Calculated properties

[r2SCAN meta-GGA] triclinic O₆V₂Zn (P1̄): volume = 24.4 Å³ per atom [experiment: O6V2Zn (C2): volume = 11.07 Å³/atom (diffraction)]
[r2SCAN meta-GGA] orthorhombic LaO₄Ta (Cmcm): volume = 14.2 Å³ per atom [experiment: LaO4Ta (Cmc21): volume = 13.70 Å³/atom (diffraction)]
[r2SCAN meta-GGA] orthorhombic CoInSiSr₆ (Immm): volume = 36.7 Å³ per atom
[r2SCAN meta-GGA] Na2AgPO4 (I-4): volume = 13.7 Å³ per atom